First-principles data

Crystal	Symmetry	Case	Theory	Remark	Result	measured
tetragonal MnFe2Ni	I4/mmm	+1% (001) biaxial strain	r²SCAN	doubtful: it relaxed to a cell whose proportions differ from the given one's by over 8%	lowest zone-centre optic mode frequency (negative when imaginary) 175.0 cm⁻¹	-
ZnHfO3	R3c	-	SCAN+rVV10	-	mh* (harmonic average over directions) 2.868 m_0	-
orthorhombic ordered Ga0.75Al0.25P0.5As0.5	Fmm2	-	PBEsol	-	calculated band gap 1.14 eV	-
YScAs2O8	I-4m2	-	PBEsol	-	calculated band gap 3.82 eV	-
Cs2HfBr5I	I4mm	+1% uniaxial strain along [110]	r²SCAN	-	⟨ε⊥⟩ -0.283 %	-
rhombohedral KLaTe2	R-3m	-	optB88-vdW	-	incompressibility 27 GPa	-
MoSi2-type Cr2Al	-	-	LDA	-	lowest zone-centre optic mode frequency (negative when imaginary) 225.1 cm⁻¹	-
BeCdSeTe	Pmm2	+1.5% uniaxial strain along [001], other dimensions held	PBEsol	doubtful	static k value 11.0	-
rhombohedral Cu3Pd	R-3m	-	HSE12s	-	DOS near EF (about ±0.2 eV) 0.238 states/eV per atom; mean magnitude of the group velocity on the Fermi surface 11.85 10⁵ m/s	-
tetragonal Ga6P5As	P-4m2	-	SCAN+rVV10	-	ΔEf -0.43 eV atom⁻¹	-
cubic TaRhPb	F-43m	-	LDA	-	incompressibility 179 GPa	-
trigonal Si5Ge	P3m1	-	r²SCAN	-	lowest zone-centre optic mode frequency (negative when imaginary) 91.29 cm⁻¹	-
cubic TaRuAs	F-43m	-	DSH	-	calculated band gap 1.18 eV	-
In7P6Sb	R3m	+1.5% shear strain between [1-100] and [11-20]	r²SCAN	-	lowest zone-centre optic mode frequency (negative when imaginary) 25.86 cm⁻¹	-
chalcopyrite ZnSnAs2	-	pressure: 2 GPa	B3PW91	-	volume 24.9 Å3/atom	ZnSnAs2 (I-42d) at ambient pressure: volume = 25.04 Å³/atom (diffraction)
SrThF6	R-3	-	PBEsol	-	incompressibility 46 GPa	-
Zr2CS MAX phase	-	-1.5% (10-10) biaxial strain	AM05	-	DOS near EF (about ±0.2 eV) 0.206 states/eV per atom	-
chalcopyrite ZnGeP2	-	-	HLE16	-	calculated lowest direct bandgap 1.824 eV	smallest direct gap = 2.39 eV (300 K, reflectance spectra)
monoclinic TaTi3C2	Pm	-	r²SCAN	-	mass density 7.229 g/cm^3; mean distance to the closest neighbouring atom 2.109 Å; lattice parameter a 5.149 Å; b-axis length 3.094 Å; unit-cell edge length c 5.351 Å; β (conventional cell) 110.1 degrees	-
β-cristobalite SiO2	I-42d	-	PET-OMAD-S (machine-learned potential)	-	volume 15.3 Å3/atom	SiO2 (P3221): volume = 12.58 Å³/atom (298 K, diffraction)
orthorhombic Mo3Mn	Cmmm	-	PBEsol	-	lowest zone-centre optic mode frequency (negative when imaginary) 115.5 cm⁻¹	-
tetragonal PdAg8	I4/mmm	-	EAM (force field)	without LO-TO splitting	top zone-centre optical mode 158 cm⁻¹	-
tetragonal PtZn2Cu4	I4/mmm	-	MACE-MPA-0 (machine-learned potential)	-	second-order elastic constant C44 61.66 GPa; Poisson's ratio (Voigt–Reuss–Hill average) 0.331; longitudinal sound speed in the polycrystalline material 4.361 km/s; transverse acoustic velocity vT in polycrystalline form 2.191 km/s; θD^el 300.2 K	-
InAl3P2Sb2	P3m1	-	r²SCAN	-	mh* (harmonic average over directions) 0.274 m_0	-